Simulation summary

Q: What does revPBE0 give for pyrochlore Lu2Pt2O7 (biaxially strained by -3.6% in the (111) plane)?
A: The calculated band-gap energy is 3.95 eV.

Task: estimate the optB86b-vdW result for CsPbBr3 (P4/mbm) ([001] axis strained uniaxially by -3%).
Answer: hole effective mass (harmonic mean over directions) 0.202 m_0
Measurements on unstrained CsPbBr3 (Pnma) find a hole mass of 0.24 m_e (single crystal, angle-resolved photoelectron spectroscopy).

Task: estimate the r2SCAN meta-GGA result for TiC (P63/mmc).
Answer: cell volume per atom 10.8 Å³/atom
In the lab, TiC (Fm-3m) shows a volume of 10.13 Å³/atom (diffraction).

Task: estimate the PET-MAD-S 1.6 (machine-learned potential) result for Y2Ir6B (Fm-3m) (biaxially strained by +2% in the (001) plane).
Answer: cell volume per atom 15.8 Å³/atom

Q: What does r²SCAN+D3(BJ) give for C8H9IN2O3 (P-1) (remark: doubtful)?
A: The electron effective mass m* is 3.24 m_0.

Task: estimate the HSE06 hybrid DFT result for Pb2CdBeSe4 (P3m1).
Answer: cell volume per atom 29.9 Å³/atom

Task: estimate the PBEsol+DMFT result for HfNbZn6 (P4/mmm).
Answer: calculated band-gap energy 0.00 eV

Q: What does LDA+U give for VS2 (Pa-3) (spins tetrahedral)?
A: The net spin moment is 0.00 μB/atom.

Task: estimate the PET-MAD-S 1.6 (machine-learned potential) result for CaAu4Sb2 (R-3m).
Answer: cell volume per atom 22.7 Å³/atom

Task: estimate the DFT-LDA result for sudovikovite (PtSe2) ([1-100], [11-20] shear strain component = +2.25%).
Answer: calculated band-gap energy 0.00 eV
Experiment gives PtSe2 (1T, P-3m1) a band gap of 0.62 eV (film, bilayer, scanning tunneling spectroscopy).

Task: estimate the N12-SX result for C6H4BClF3AsO2 (C2/c).
Answer: calculated band-gap energy 3.77 eV

Task: estimate the DFT (PBEsol) result for Hf2VWC4 (C2/m).
Answer: cell volume per atom 10.8 Å³/atom

Task: estimate the GW (G₀W₀@r²SCAN) result for Ca2HfTiO6 (I4/m) (P = 6 GPa).
Answer: calculated minimum vertical band gap 4.990 eV

Q: What does HSE06 hybrid DFT give for ordered W0.125Mo0.875 (Fm-3m) (remark: doubtful: the cell is unstable against strain in DFT)?
A: The elastic constant C11 is 19.38 GPa, the elastic constant C12 is 398.5 GPa and the elastic constant C44 is -122.0 GPa.

Q: What does r2SCAN meta-GGA give for BiPO4 (I41/amd)?
A: The median photon energy of the optical transitions is 8.502 eV.

Q: What does r2SCAN meta-GGA give for MgSnCSe (Amm2)?
A: The energy relative to the I212121 ordering is 31.31 meV atom⁻¹.

Task: estimate the PET-MAD-S 1.6+D3(BJ) (machine-learned potential) result for Na2AgF3 (P-3m1).
Answer: lowest q = 0 optical phonon frequency ν_opt (minus sign if imaginary) 72.12 1/cm

Q: What does r2SCAN meta-GGA give for LaNiAs2 (P4/nmm) (biaxially strained by +2% in the (001) plane, cell otherwise fixed)?
A: The average nearest-neighbor distance is 2.714 Å, the minimum first-shell coordination distance d_min of La is 3.206 Å and the longest La–neighbour distance in the first coordination sphere is 3.318 Å.

Q: What does GLLB-SC give for Zn3V2O8 (R-3m) (+1% biaxial strain in the (0001) plane)?
A: The calculated minimum vertical band gap is 4.670 eV.
In experiments on unstrained Zn3V2O8 (Cmce), the band gap is 2.96 eV (powder, UV-vis absorption edge with integrating sphere).

Q: What does r²SCAN+D3(BJ) give for SiH3Cl (Cmc21) (P = 1 GPa) (remark: doubtful)?
A: The hole effective mass (harmonic mean over directions) is 1.320 m_0.

Q: What does r2SCAN meta-GGA give for Mn2Co4SiGe (P4/mmm)?
A: The net spin moment is 1.25 μB/atom.

Q: What does DFT (PBEsol) give for CoNi2Al8 (P-1) (in the unit cell of CoNi2Sn8)?
A: The DOS near EF (about ±0.4 eV) is 0.596 states/eV per atom, the GH is 13.24 GPa, the modulus of elasticity (Hill average) is 31.70 GPa, the ν_VRH is 0.197, the aggregate compressional wave velocity VP is 3.555 km s⁻¹ and the aggregate shear-wave velocity VS is 2.184 km s⁻¹.

Task: estimate the r2SCAN meta-GGA result for Pd4CoNiIn6 (I4/mmm).
Answer: net spin moment 0.13 μB/atom

Task: estimate the r2SCAN meta-GGA result for LuAlH6 (R-3m) (at 4 GPa).
Answer: cell volume per atom 7.6 Å³/atom